Formula & Symmetry & System & Method & Calculated lowest direct bandgap [eV] & experiment \\
\hline
lanthanum scandium oxide & P3m1, no. 156 & with the lattice vectors of LaLuO$_3$ & r2SCAN & 4.102 & unstrained LaScO3 (Pnma): band gap 6.0 eV (onset of optical conductivity) \\
Na$_4$B$_2$O$_5$ & C2/c, no. 15 & - & PBE+D3 & 3.737 & - \\